## Fe4 Ge1 O8 (P6₃mc, No. 186)
r²SCAN results
largest local moment: 3.77 Bohr magnetons
magnetization: 0.00 T
magnetic energy difference ΔE = E_other − EFM (lowest-energy other order): -245 meV per magnetic atom

## H2 Hf3 Mg2 N8 Ta2 (Fmmm, No. 69)
r²SCAN results
magnetization M: 0.0 μ_B/atom

## Bi4 Ge1 Hg2 (P3m1, No. 156)
r2SCAN+rVV10 results
mean atomic volume: 31 Å^3/atom

## Al6 Ge1 (Amm2, No. 38)
r²SCAN results
E_form: 0.0 eV/atom

## LiFe(SO4)F (C2/c)
r2SCAN+U results
density ρ: 3.32 g/cc
formation energy with respect to competing phases: 9 meV/atom
experiment: LiFe(SO4)F (triclinic, P-1): density = 3.23 g/cm³

## Ba2 Se5 Zn3 (Cmc2₁, No. 36)
r²SCAN results
E_form: -1.4 eV/atom

## Al1 C3 N1 Si3 (P3m1, No. 156)
diffusion Monte Carlo on cohesion (with LDA's fixed nodes) results
E_coh (DMC): 6.33 eV/atom

## Cu3 O6 Tl1 (Cmmm, No. 65)
HSE results
average altermagnetic splitting ⟨ΔE⟩ from HSE06: 0.067 eV

## Co4CuC4 (I4/m)
r²SCAN results
density ρ: 6.43 g/cc
formation energy with respect to competing phases: 592 meV/atom
cohesive energy (E_coh): 5.33 eV/atom
density of states at the Fermi level: 0.62 per eV per atom

## O6 Sn1 Ti1 Y2 (P2₁/m, No. 11)
r2SCAN+rVV10 results
magnetization M: 0.0 μ_B/atom

## Ni1 O2 Zn1 (R-3m, No. 166)
r2SCAN+U results
largest local moment: 1.69 Bohr magnetons
magnetization: 0.00 T
magnetic energy difference ΔE = E_other − EFM (lowest-energy other order): -6.5 meV per magnetic atom

## Bi2 In1 Te3 (P-3m1, No. 164)
r2SCAN+rVV10 results
density ρ: 7.19 g/cc
formation energy with respect to competing phases: 4 meV/atom
cohesive energy (E_coh): 2.84 eV/atom
density of states at the Fermi level: 0.01 per eV per atom

## B2 Y5 (Pmm2, No. 25)
r²SCAN results
remark: the magnetic order is undecided
magnetization M: 0.2 μ_B/atom

## Se3 Sn1 (Pnma, No. 62)
r2SCAN+rVV10 results
density ρ: 5.20 g/cc
formation energy with respect to competing phases: 63 meV/atom
cohesive energy (E_coh): 3.16 eV/atom
density of states at the Fermi level: 0.09 per eV per atom

## anatase-type ZrO₂ (I4₁/amd, No. 141)
the learned potential PET-MAD, at its own relaxed structure and not DFT's results
MLIP-relaxed volume: 14.37 Å^3/atom
MLIP formation energy (MLIP-relaxed structures): -3.694 eV/atom
MLIP energy above competing phases (MLIP-relaxed structures): 62 meV/atom
experiment: ZrO2 (P21/c): volume = 11.73 Å³/atom (298 K, diffraction); ZrO2 (α, monoclinic, P21/c): formation enthalpy = -263.04 kcal/mol, or -3.8022 eV/atom (single crystal, 298.15 K)

## In1 W3 (Pm-3n, No. 223)
r²SCAN results
mean atomic volume: 17 Å^3/atom